{"compound": "tetragonal Ti2MnIr2PdAl2", "space_group": "P-4m2, tetragonal", "system": "+1.6% biaxial strain in the (001) plane", "method": "MACE-MPA-0 (machine-learned potential)", "mean atomic volume [Å³ per atom]": 14.4}
{"compound": "monoclinic Mg6Cd2Zn4Te3Se9", "space_group": "Pm, monoclinic", "method": "DFT (PBEsol)", "mean atomic volume [Å³ per atom]": 26.8}
{"compound": "trigonal MgV2O6 (magnesium metavanadate)", "space_group": "P-31m, trigonal", "method": "vdW-DF3-opt1", "mean atomic volume [Å³ per atom]": 10.0, "observed": "MgV2O6 (C2/m): volume 11.28 Å³/atom (diffraction)"}
{"compound": "orthorhombic Sr4Ru2CoNiSi4", "space_group": "Aem2, orthorhombic", "method": "MACE-MPA-0 (machine-learned potential)", "mean atomic volume [Å³ per atom]": 23.8}
{"compound": "Pt2Co3Si4", "space_group": "P3m1", "method": "r²SCAN+rVV10", "mean atomic volume [Å³ per atom]": 13.5}
{"compound": "tetragonal LuNbO4 (lutetium orthoniobate)", "space_group": "I41/amd, tetragonal", "method": "DFT (PBEsol)", "mean atomic volume [Å³ per atom]": 13.9}
{"compound": "trigonal Ti9Cd3CN2", "space_group": "P-3m1, trigonal", "method": "SevenNet-0 (machine-learned potential)", "mean atomic volume [Å³ per atom]": 14.8}
{"compound": "monoclinic Sn4Ge2S3Te3", "space_group": "P2/m, monoclinic", "method": "SevenNet-l3i5 (machine-learned potential)", "mean atomic volume [Å³ per atom]": 27.6}
{"compound": "rhombohedral Zr4Ir2Co", "space_group": "R-3m, rhombohedral", "method": "DFT (PBEsol)", "mean atomic volume [Å³ per atom]": 18.7}
{"compound": "tetragonal Ir8Ni", "space_group": "I4/mmm, tetragonal", "system": "+1% biaxial strain in the (110) plane", "method": "DFT (PBEsol)", "mean atomic volume [Å³ per atom]": 13.9}
{"compound": "monoclinic MnCoPt6Ni6", "space_group": "Cm, monoclinic", "method": "r2SCAN meta-GGA", "mean atomic volume [Å³ per atom]": 13.2}
{"compound": "monoclinic AsSe (arsenic monoselenide)", "space_group": "P21/c, monoclinic", "method": "r²SCAN+D3(BJ)", "mean atomic volume [Å³ per atom]": 26.8, "observed": "volume 26.63 Å³/atom (diffraction)"}
{"compound": "hexagonal Sc3Pd2Sn4", "space_group": "P-6, hexagonal", "method": "HSE06 hybrid DFT", "mean atomic volume [Å³ per atom]": 21.2}
{"compound": "monoclinic Y4GaAlN6", "space_group": "C2/m, monoclinic", "method": "PET-OMat-S (machine-learned potential)", "mean atomic volume [Å³ per atom]": 13.1}
{"compound": "Mg6SnSiNF", "space_group": "F-43m", "system": "-2.4% uniaxial strain along [111]", "method": "HSE06 hybrid DFT", "mean atomic volume [Å³ per atom]": 16.2}
{"compound": "orthorhombic FeCo4Pd2Pt3", "space_group": "Pmm2, orthorhombic", "system": "at 5 GPa", "method": "SevenNet-l3i5 (machine-learned potential)", "mean atomic volume [Å³ per atom]": 13.2}
{"compound": "trigonal InSbTe3", "space_group": "P3m1, trigonal", "method": "r²SCAN+D3(BJ)", "mean atomic volume [Å³ per atom]": 32.3}
{"compound": "tetragonal Ta4CoP", "space_group": "P4/mcc, tetragonal", "method": "optB88-vdW", "mean atomic volume [Å³ per atom]": 15.7}
{"compound": "cubic Nb3W5", "space_group": "Im-3m, cubic", "method": "PET-OMat-S (machine-learned potential)", "mean atomic volume [Å³ per atom]": 16.9}
{"compound": "cubic RhCo7", "space_group": "Fm-3m, cubic", "system": "+3% biaxial strain in the (001) plane", "method": "PET-OMat-S (machine-learned potential)", "mean atomic volume [Å³ per atom]": 11.6}
{"compound": "tetragonal CO2 (carbon dioxide)", "space_group": "P42/mnm, tetragonal", "method": "HSE06+D3", "remark": "doubtful: two programs disagree under rVV10", "mean atomic volume [Å³ per atom]": 15.1, "observed": "CO2 (Pa-3): volume 14.82 Å³/atom (150 K, diffraction)"}
{"compound": "Zr3PtNiCuAl3", "space_group": "P-6", "method": "MACE-MPA-0 (machine-learned potential)", "mean atomic volume [Å³ per atom]": 16.9}
{"compound": "tetradymite-type Sb2SeTe2", "space_group": "R-3m", "system": "-1% biaxial strain in the (11-20) plane", "method": "vdW-DF-cx", "mean atomic volume [Å³ per atom]": 30.5, "observed": "unstrained Sb2SeTe2 (R-3m): volume 30.32 Å³/atom (302 K, diffraction)"}
{"compound": "tetragonal CaZrN2", "space_group": "P4/nmm, tetragonal", "method": "DFT (PBEsol)", "mean atomic volume [Å³ per atom]": 15.8}